First-principles data

## LaAuMgSb2 (P3m1, #156)
GGA-PBEsol results
lowest optical phonon at the zone centre (negative if imaginary): 50.26 cm⁻¹

## Al4Si4AsP3 (Cm, #8)
r²SCAN+D3(BJ) results
hole mass (harmonic mean over directions): 0.287 m_e
energy of mixing from AlSiP and AlSiAs in the P3m1 structure: 0.274 meV/atom

## Sc3InN4 (I4/mmm), +1% uniaxial strain along [001]
HLE17 results
calculated band gap: 1.1 eV

## AgGePSe (R3m, #160)
HSE results
formation energy: -0.1 eV/atom

## CdO (Fm-3m, #225), -1.5% biaxial strain in the (110) plane
HSE results
volume: 13 Å³/atom
measured: unstrained CdO (Fm-3m): volume 12.94 Å³/atom (diffraction)

## CsRbK2ZnP2 (R3m, #160)
LDA results
hole mass (harmonic mean over directions): 1.325 m_e
shear modulus (Hill average): 6.96 GPa
Young's modulus (Hill average): 18.63 GPa
elastic constant C11: 30.88 GPa
elastic constant C12: 11.94 GPa

## InSe (Pnnm, #58)
GGA-PBEsol results
remark: doubtful: it relaxed to a cell whose proportions differ from the given one's by over 8%
volume: 25 Å³/atom

## ordered SnSe0.75S0.25 (Cm, #8)
rVV10 results
highest zone-centre vibration of the computed cell: 215.5 cm⁻¹
energy of mixing from SnS and SnSe in the P21/m structure: 3.307 meV/atom

## KMg4Sb3 (P4/mmm, #123)
r²SCAN results
formation energy: -0.6 eV/atom

## Mg5ZnTeS2Se3 (P1, #1)
r²SCAN results
mean distance from Te to its 4 nearest neighbours: 2.736 Å

## Cd4BeSe2Te3 (Imm2, #44)
r²SCAN+rVV10 results
calculated band gap: 1.1 eV

## PbGaAlSe4 (P4/nbm, #125)
revTPSS results
electron effective mass: 0.16 m_e

## α-cristobalite GeO2 (P41212, #92)
r²SCAN+D3(BJ)-ATM results
volume: 14 Å³/atom
measured: GeO2 (P42/mnm): volume 9.21 Å³/atom (diffraction)

## Pb2CdSnTe4 (R3m, #160), +1% uniaxial strain along [0001]
SevenNet-l3i5 (machine-learned potential) results
volume: 33 Å³/atom

## TiCu2Ir (Pmm2, #25)
HSE results
calculated band gap: 0.0 eV

## Sc3YAl2N6 (P-3m1, #164)
GGA-PBEsol results
volume: 11 Å³/atom